{"formula": "FeCoB", "sg": "Ima2", "case": "-0.75% (001) biaxial strain", "xc": "DFT (LDA)", "density of states within about 0.2 eV of the Fermi level [states/eV per atom]": 0.858, "spin polarisation near the Fermi level [%]": -29.05, "largest spin moment on one atom [μB]": 1.742}
{"formula": "ordered In0.5Al1.5O3", "sg": "Cm", "xc": "MACE-MPA-0 (machine-learned potential)", "formation energy [eV per atom]": -2.7}
{"formula": "tantalum disilicide", "sg": "I4/mmm", "xc": "PET-OMAD-S (machine-learned potential)", "lowest optical phonon at the zone centre (negative if imaginary) [cm⁻¹]": 263.2}
{"formula": "stannite copper cobalt tin sulphide", "lab value": "volume 19.63 Å³/atom (diffraction)", "xc": "DFT-PBEsol", "remark": "not the ground state", "volume [Å³ per atom]": 19}
{"formula": "K2TeBrF6", "sg": "Fm-3m", "xc": "DFT-PBEsol", "density of states within about 0.2 eV of the Fermi level [states/eV per atom]": 0.382}
{"formula": "LuYAl2O6", "sg": "Pmma", "case": "Pmma chemical order, 67% hetero-pairs", "xc": "DFT-PBEsol", "hole mass (harmonic mean over directions) [m_e]": 1.004, "highest zone-centre vibration of the computed cell [cm⁻¹]": 755.3, "energy relative to the Imm2 order [meV/atom]": 1.104}
{"formula": "FeCo4", "sg": "C2/m", "xc": "MEAM (force field)", "volume [Å³ per atom]": 11}
{"formula": "magnesium metaniobate", "sg": "Cmmm", "xc": "MACE-MPA-0 (machine-learned potential)", "energy relative to the P-421m order [meV/atom]": 32.51}
{"formula": "Bi3SbTe6", "sg": "R3m", "case": "-0.8% (0001) biaxial strain", "xc": "GFN1-xTB (tight binding)", "energy relative to the unstrained cell [meV/atom]": 0.708, "mean in-plane stress, positive in tension [GPa]": -0.471}
{"formula": "Au2AgSn", "sg": "P-6m2", "case": "biaxially strained by +1.6% in the (0001) plane, cell otherwise fixed", "xc": "SevenNet-l3i5 (machine-learned potential)", "energy relative to the unstrained cell [meV/atom]": 4.945, "mean in-plane stress, positive in tension [GPa]": 2.107}
{"formula": "FeSi-type RuSi", "sg": "P213", "xc": "DFT-PBEsol", "Poisson's ratio (Hill average)": 0.294, "longitudinal speed of sound in a polycrystal [km/s]": 6.721, "transverse speed of sound in a polycrystal [km/s]": 3.627, "elastic Debye temperature [K]": 513.4}
{"formula": "In2NAs", "sg": "R3m", "xc": "DFT-PBE", "lattice constant a [Å]": 3.938, "lattice constant c [Å]": 39.75, "density [g/cm³]": 5.945, "mean distance to the nearest neighbour [Å]": 2.348, "shortest distance from As to its first shell of neighbours [Å]": 2.569, "longest distance from As to its first shell of neighbours [Å]": 2.696}
{"formula": "ordered Si0.5Ge0.5", "sg": "Imm2", "case": "-1.5% (001) biaxial strain", "xc": "DFT-PBE", "volume [Å³ per atom]": 23}
{"formula": "CdB4Ge", "sg": "Pmmm", "xc": "r²SCAN+rVV10", "density of states within about 0.2 eV of the Fermi level [states/eV per atom]": 0.212}
{"formula": "lead zirconate titanate 50/50", "sg": "I4/m", "case": "+3% (001) biaxial strain", "xc": "DFT-PBE", "volume [Å³ per atom]": 14}
{"formula": "Ag2CuAl", "sg": "P4/mmm", "case": "at 16 GPa", "xc": "DFT-PBEsol", "volume [Å³ per atom]": 13}
{"formula": "Ni2CuSn", "sg": "Fm-3m", "lab value": "volume 13.05 Å³/atom (diffraction)", "xc": "DFT-PBEsol", "volume [Å³ per atom]": 13}
{"formula": "Cd6S3SeTe2", "sg": "P3m1", "xc": "DFT-PBEsol", "bulk modulus [GPa]": 51}
{"formula": "MnCo", "sg": "P4/mmm", "case": "-3% (110) biaxial strain", "xc": "DFT (r2SCAN)", "net magnetic moment [μB per atom]": 2.4}
{"formula": "rhombohedral Sb", "sg": "R-3m", "case": "+0.75% biaxial strain in the (11-20) plane", "lab value": "unstrained Sb (R-3m): volume 30.14 Å³/atom (diffraction)", "xc": "PET-MAD-S 1.6 (machine-learned potential)", "volume [Å³ per atom]": 32}
{"formula": "In3GaAlN5", "sg": "R3m", "xc": "DFT (LDA)", "volume [Å³ per atom]": 13}
{"formula": "Ba2TiRuO6", "sg": "P4/mmm", "case": "+1.5% biaxial strain in the (100) plane, other dimensions held", "xc": "PET-OMat-S (machine-learned potential)", "energy relative to the unstrained cell [meV/atom]": 6.408, "mean in-plane stress, positive in tension [GPa]": 4.995}
{"formula": "TiSSe", "sg": "P6_3mc", "xc": "PBE+D3(BJ)", "volume [Å³ per atom]": 20}
{"formula": "ordered Sc0.5Ga0.5N", "sg": "P3m1", "xc": "DFT (r2SCAN)", "computed smallest direct gap [eV]": 2.695}
{"formula": "TiPBr", "sg": "P3m1", "xc": "PBE+D3(BJ)", "bulk modulus [GPa]": 36}
{"formula": "Mg6Se5Te", "sg": "R3", "xc": "DFT (LDA)", "volume [Å³ per atom]": 26}
{"formula": "CuPt2FeO4", "sg": "C2/m", "case": "+3% (010) biaxial strain", "xc": "DFT-PBE", "longest distance from Fe to its first shell of neighbours [Å]": 1.991, "strain normal to the (010) plane [%]": -1.987}
{"formula": "ordered Ga0.5Al0.5N", "sg": "Pmn2_1", "case": "+3% (100) biaxial strain", "xc": "DFT-PBEsol", "hole mass (harmonic mean over directions) [m_e]": 0.546, "energy relative to the unstrained cell [meV/atom]": 23.72, "mean in-plane stress, positive in tension [GPa]": 11.45}
{"formula": "ordered Ge0.875Si0.125", "sg": "Pmn2_1", "xc": "PET-OMAD-S (machine-learned potential)", "elastic Debye temperature [K]": 346.0}
{"formula": "SbO2", "sg": "Pna21", "lab value": "volume 12.81 Å³/atom (diffraction)", "xc": "DFT-PBEsol", "volume [Å³ per atom]": 13}
{"formula": "ZrSnS4", "sg": "P3m1", "xc": "hybrid DFT (HSE06)", "computed smallest direct gap [eV]": 2.502}
{"formula": "VW3S2Se6", "sg": "Pm", "xc": "GFN1-xTB (tight binding)", "bulk modulus [GPa]": 51}